Simulation summary

With r²SCAN+D3, we obtain for europium iron garnet (Ia-3d) a V/N of 12 Å^3/atom. Measurements on it find a volume of 12.20 Å³/atom (diffraction).
Calculations on sodium indate (R-3m) with HSE06 yield a V/N of 12 Å^3/atom.
With LAK, we obtain for Ru2MnGe (Fm-3m) a V/N of 14 Å^3/atom.
With HSE06+D3, we obtain for YAu3 (Pmmn) a V/N of 19 Å^3/atom.
Calculations on langbeinite thallium cadmium sulfate with optB86b-vdW yield a V/N of 15 Å^3/atom. Experimentally, it has a volume of 14.89 Å³/atom (295 K, diffraction).
With PET-MAD (a learned potential that was trained on r²SCAN), at its own relaxed structure and not DFT's, we obtain for C15 ScAl2 (Fd-3m) a V/N of 18 Å^3/atom.
With PBE+D3, we obtain for ZrGeO4 (I41/a) a V/N of 11 Å^3/atom. Experiment gives ZrGeO4 (I41/a) a volume of 10.41 Å³/atom (diffraction).
Calculations on PbFeO(BO3) (Pnma) with BEEF-vdW yield a V/N of 13 Å^3/atom. As measured, PbFeO(BO3) (Pnma) has a volume of 12.39 Å³/atom (293 K, diffraction).
With optB88-vdW, we obtain for rutile SnO2 (P42/mnm) a V/N of 12 Å^3/atom. Experimentally, it has a volume of 11.91 Å³/atom (diffraction).
Calculations on HgF2 (Fm-3m) with r²SCAN+D4 yield a V/N of 14 Å^3/atom. Experiment gives it a volume of 14.17 Å³/atom (diffraction).
Calculations on AlB2-type uranium diboride with PBE+D3 yield a V/N of 11 Å^3/atom. As measured, it has a volume of 11.28 Å³/atom (diffraction).
Calculations on barringerite (diiron phosphide) with LAK yield a V/N of 12 Å^3/atom. As measured, Fe2P (P-62m) has a volume of 11.46 Å³/atom (295 K, diffraction).
With BLYP, we obtain for ZrPd (Cmcm) a V/N of 20 Å^3/atom.
Calculations on alpha-NiS (P63/mmc) with vdW-DF2 yield a V/N of 15 Å^3/atom. As measured, NiS (P63/mmc) has a volume of 13.60 Å³/atom (diffraction).
With r²SCAN+D3, we obtain for post-perovskite calcium iridate a V/N of 11 Å^3/atom. Experimentally, it has a volume of 11.34 Å³/atom (diffraction).
Calculations on rhombohedral CsGeBr3 (R3m) with LDA yield a V/N of 31 Å^3/atom.